PET-OMAD-S (machine-learned potential) gives PbGeSSe [R3m] a formation enthalpy of -0.38 eV per atom.
GGA-PBEsol gives TiGeSiN₄ [Pm] an average volume per atom of 12.2 A^3/atom.
GGA-PBEsol predicts that InBNP [P3m1] (at 8 GPa) has an average volume per atom of 13.0 A^3/atom.
GGA-PBEsol gives Mg2ZrSnO6 [P4/mmm] (remark: doubtful) a hole eff. mass (directional harmonic avg.) of 1.444 m_0.
GGA-PBE gives TaNb2CO2 [Cm] (+1.5% uniaxial strain along [010], other dimensions held) a density of states N(E) averaged over approximately EF ± 0.2 eV of 0.527 states/eV per atom, a strain energy Es of 2.964 meV/atom and a σ (uniaxial, tension positive) of 5.872 GPa.
HSE06@PBE predicts that Li₂BeSiO₄ [Pc] (+1.5% uniaxial strain along [010]) has a calculated minimum vertical band gap of 8.136 eV.
PET-OMat-S (machine-learned potential) gives PtPdSi₂ [P2₁/m] (+2.4% uniaxial strain along [001], other dimensions held) a strain energy Es of 6.448 meV/atom and a σ (uniaxial, tension positive) of 5.391 GPa.
r2SCAN+D4 predicts that AuSbPBr [P3m1] (at 1 GPa) has a density of states N(E) averaged over approximately EF ± 0.2 eV of 0.344 states/eV per atom.
GGA-PBE gives HfZrTi₂Si₈ [C222] a density of states N(E) averaged over approximately EF ± 0.4 eV of 0.351 states/eV per atom.
DFT-LDA gives AgCuAl2 [P4mm] (on the lattice of AgCuIn2) (remark: doubtful) an average band velocity magnitude at EF of 9.164 10⁵ m/s.
DFT-LDA predicts that B1 InAs (+1.6% uniaxial strain along [110], other dimensions held) has a density of states N(E) averaged over approximately EF ± 0.2 eV of 0.576 states/eV per atom and an average band velocity magnitude at EF of 8.384 10⁵ m/s.
GGA-PBEsol gives a 2D form of W₂Se₃Te (+2.25% uniaxial strain in its plane, at right angles to a shortest lattice vector, other dimensions held) (remark: doubtful) an E_vac − E_CBM of 4.00 eV.
HSE predicts that epsilon-FeSi [P213] (at 6 GPa) (remark: doubtful: the step to a band edge, which was taken from another method's bands, may not hold here) has a calculated band gap Eg of 1.39 eV. When FeSi (cubic, P213) at ambient pressure is measured, the band gap is 0.06 eV (approximate, below 100 K; gap closes at higher temperature).
r²SCAN predicts that WMoPt₃Al₇ [P312] (-4.5% biaxial strain in the (11-20) plane) has a unit cell dimension a of 4.845 Å, a lattice parameter c of 8.108 Å, a calculated density of 10.15 g/cc, a mean NN distance of 2.592 Å, a minimum first-shell distance around Al of 2.579 Å and a d_max from Al to its first coordination shell of 3.035 Å.
MACE-MPA-0 (machine-learned potential) predicts that Zn₅STe₄ [R3m] has a c44 of 18.11 GPa, a Hill-averaged Poisson ratio of 0.307, a speed of sound (longitudinal, polycrystalline) of 3.781 km/s, a transverse sound velocity vt of the polycrystalline aggregate of 1.995 km/s and a Debye temperature derived from elastic moduli of 218.7 K.
PBEsol0 predicts that LiPbI₃ [Pm-3m] has a calculated minimum vertical band gap of 2.489 eV.
GGA-PBE gives CuNi₄GaSe₈ [F-43m] (+1.5% biaxial strain in the (110) plane) a density of states N(E) averaged over approximately EF ± 0.4 eV of 0.592 states/eV per atom.
r²SCAN predicts that szomolnokite (H₂FeSO₅) [C2/c] (+1.5% shear strain between [100] and [010]) (remark: not the ground state) has a mean NN distance of 1.375 Å, a minimum first-shell distance around O of 0.986 Å and a d_max from O to its first coordination shell of 1.768 Å.
HSEsol predicts that CuGaS2 [Ama2] has a calculated band gap Eg of 0.64 eV. Experimentally, CuGaS2 (chalcopyrite, I-42d) has a band gap of 2.38 eV (298 K).
GGA-PBEsol predicts that high-temperature V₃O₅ [C2/c] (-1% biaxial strain in the (001) plane) has an average volume per atom of 9.9 A^3/atom. In experiments on unstrained V3O5 (C2/c), the volume is 10.17 Å³/atom (diffraction).
GGA-PBE gives Pb2SSe [R-3m] (-0.75% biaxial strain in the (0001) plane) (remark: without LO-TO splitting) a highest-frequency Γ mode without LO–TO splitting of 184 cm-1.
DFT-LDA predicts that HfWO₅ [I4mm] (remark: doubtful) has an electron band mass of 0.41 m_0.
GGA-PBE gives RuCo₂NiSi₈ [C2/m] (+0.5% biaxial strain in the (010) plane) a d_max from Ru to its first coordination shell of 2.469 Å and an out-of-plane strain ε⊥ for the (010) orientation of -0.542 %.
DFT-LDA predicts that PbSi3C4 [P3m1] has a lowest zone-center optical phonon frequency (negative if imaginary) of 101.0 cm-1.